Formula & Space group & Case & Theory & Remark & Result & experimental value \\
\hline
YRe2SiC & Cmcm & - & DFT-PBE & - & heat of formation -0.47 eV atom⁻¹ & - \\
orthorhombic ordered In$_{0.25}$Ga$_{0.5}$Al$_{0.25}$P & Amm2 & - & PBEsol+D3(BJ) & - & calculated maximum gap around the Fermi energy 1.075 eV; calculated HOMO-LUMO gap 1.075 eV & - \\
GaAlN2 & P-4m2 & (100) surface, 4.7 Å film & DFT-PBEsol & - & conduction band minimum below the vacuum level 4.02 eV & - \\
PtCuAl4 & R-3m & - & DFT-r2SCAN & - & unit cell dimension a 4.112 angstrom; cell parameter along the c axis 20.25 angstrom; volumetric mass density 6.158 g/cm3; average nearest-neighbor distance 2.499 angstrom; min. internuclear distance 2.479 angstrom & - \\
orthorhombic Ge$_2$NiPd & Pmn2$_1$ & - & PET-OMat-S (machine-learned potential) & without LO-TO splitting & highest Γ-point phonon frequency 254 cm-1 & - \\
monoclinic Cl$_8$FeMnNa$_4$ & P2/m & Pb at the Na position (Pb$_{\mathrm{Na}}$) (7-fold site), 12.5% Pb substitution & optB86b-vdW+U & - & total magnetization of the cell 17 μB; largest on-site spin moment 4.608 μB & - \\
orthorhombic BiO$_7$SbY$_2$ & Imma & - & DFT-PBEsol & doubtful: it includes the strain energy of another functional's geometry & heat of formation -2.45 eV atom⁻¹ & - \\
rhombohedral ordered K$_{0.5}$Na$_{0.5}$Pd$_2$O$_3$ & R3m & - & DFT-PBEsol & doubtful: it includes the strain energy of another functional's geometry & energy relative to the composition-weighted average of KPd$_2$O$_3$ and NaPd$_2$O$_3$ in their R$\bar{3}$m forms 10.03 meV per atom & - \\
trigonal Au$_3$RbSe$_2$ & P$\bar{3}$m1 & - & DFT-PBEsol & doubtful & cell parameter along the c axis 5.332 angstrom & c = 5.224 Å (single crystal, single-crystal diffraction) \\
orthorhombic Mo$_2$W & Fmmm & - & DFT-PBE & - & cell volume per atom 15.9 Å³/atom & - \\
Ti2SiGe & Pm & Zn substituting for Si (site 1 of 4), 1 in 8 & DFT-PBEsol & - & electronic density of states near the Fermi level (within about 0.4 eV) 0.590 states/eV per atom & - \\
Sn2GeN4 & I-42d & - & DFT-PBEsol & - & heat of formation 0.11 eV atom⁻¹ & - \\
tetragonal ordered CsBr$_{0.5}$I$_{0.5}$ & P4/mmm & - & HSE06@PBE & - & calculated E$_g$ 4.87 eV & - \\
orthorhombic GaIn$_2$N$_3$(100) surface & Cmc2$_1$ & 15.6 Å thick film & DFT-PBE & - & E$_{vac}$ − E$_{VBM}$ 5.17 eV & - \\
cubic BaO$_6$PbSrZr & F$\bar{4}$3m & - & MACE-MPA-0+D3(BJ) (machine-learned potential) & doubtful: the cell and its end members may not have kept one structure & energy relative to the composition-weighted average of Ba$_2$ZrPbO$_6$ and Sr$_2$ZrPbO$_6$ in their Fm$\bar{3}$m forms 3.563 meV per atom & - \\
tetragonal O$_2$Os(001) surface & P4$_2$/mnm & 8.0 Å thick film & DFT-PBEsol & - & average nearest-neighbor distance 1.903 angstrom; film thickness (nucleus to nucleus) 6.136 angstrom; min. internuclear distance 1.842 angstrom & - \\